First-principles data

compound & space group & case & observed & functional & remark & result \\
\hline
trigonal BaMg2Bi2 & #164 & +3% biaxial strain in the (0001) plane & - & DFT (PBE) & without LO-TO splitting & maximum zone-center phonon frequency (no LO-TO splitting) 216 cm-1 \\
beta-MnO2 & P42/mnm & - & volume 9.24 Å³/atom (diffraction) & DFT (PBE) & not the ground state & average volume per atom 9.5 Å^3/atom \\
cubic Ba2AgSb & #225 & - & - & DFT (PBEsol) & - & lattice parameter a 8.209 Å; ρ_calc 6.055 g/cm3; ⟨d_NN⟩ 3.555 Å; shortest Sb–X distance (X in the first shell) 3.555 Å; maximum distance from Sb to its first-shell neighbors 3.555 Å \\
hexagonal V2GaN & #194 & -2% uniaxial strain along [0001] & - & DFT (PBEsol) & - & density of states within about 0.2 eV of the Fermi energy 0.741 states/eV per atom; elastic strain energy 2.884 meV atom⁻¹; tension-positive uniaxial stress -4.242 GPa \\
SnGe5Si2 & R3m & +1.5% biaxial strain in the (0001) plane & - & DFT (PBE) & - & average volume per atom 24.9 Å^3/atom \\
orthorhombic LaTiSi2 & #31 & - & - & DFT-LDA & - & density of states within about 0.2 eV of the Fermi energy 0.664 states/eV per atom \\
KGeAsCl2 & P-6m2 & - & - & PW91 & - & theoretical energy gap 0.00 eV \\
trigonal Al6N5P & #156 & on the lattice of Ga6N5P & - & DFT-LDA & - & theoretical energy gap 0.00 eV \\
orthorhombic VWN2 & #44 & - & - & r2SCAN+rVV10 & - & density of states within about 0.2 eV of the Fermi energy 0.518 states/eV per atom; ⟨v_F⟩ 3.920 10⁵ m/s \\
rhombohedral Ni4AgCuSn2 & #166 & - & - & PET-OMat-S (machine-learned potential) & - & heat of formation -0.09 eV atom⁻¹ \\
rhombohedral TaCo3 & #166 & +1.2% biaxial strain in the (0001) plane & unstrained TaCo3 (R-3m): volume 12.21 Å³/atom (diffraction) & DFT (PBEsol) & - & average volume per atom 11.7 Å^3/atom \\
cubic Nb7Mo & #200 & - & - & TPSS & - & density of states within about 0.2 eV of the Fermi energy 1.336 states/eV per atom \\
HfZrN2Br2 & - & two-dimensional crystal, +6% uniaxial strain in its plane, at right angles to a shortest lattice vector & - & DFT (PBEsol) & - & conduction band minimum below the vacuum level 4.57 eV \\
monoclinic Ti2TaNbO8 & #6 & +0.8% biaxial strain in the (100) plane & - & DFT (PBEsol) & - & lattice parameter a 4.678 Å; b 2.986 Å; c-axis lattice parameter 9.553 Å; ρ_calc 6.193 g/cm3; ⟨d_NN⟩ 1.969 Å; shortest O–X distance (X in the first shell) 1.929 Å \\
monoclinic HfZrO4 & #14 & - & - & r2SCAN meta-GGA & - & average volume per atom 12.6 Å^3/atom \\
tetragonal WTeO6 & #123 & - & - & r2SCAN meta-GGA & - & arithmetic mean of the Voigt and Reuss shear moduli 142.7 GPa; VRH-averaged elastic modulus E 356.3 GPa; Poisson's ratio (Hill) 0.248; aggregate compressional wave velocity V_P 8.242 km s⁻¹; polycrystalline shear wave velocity 4.768 km s⁻¹ \\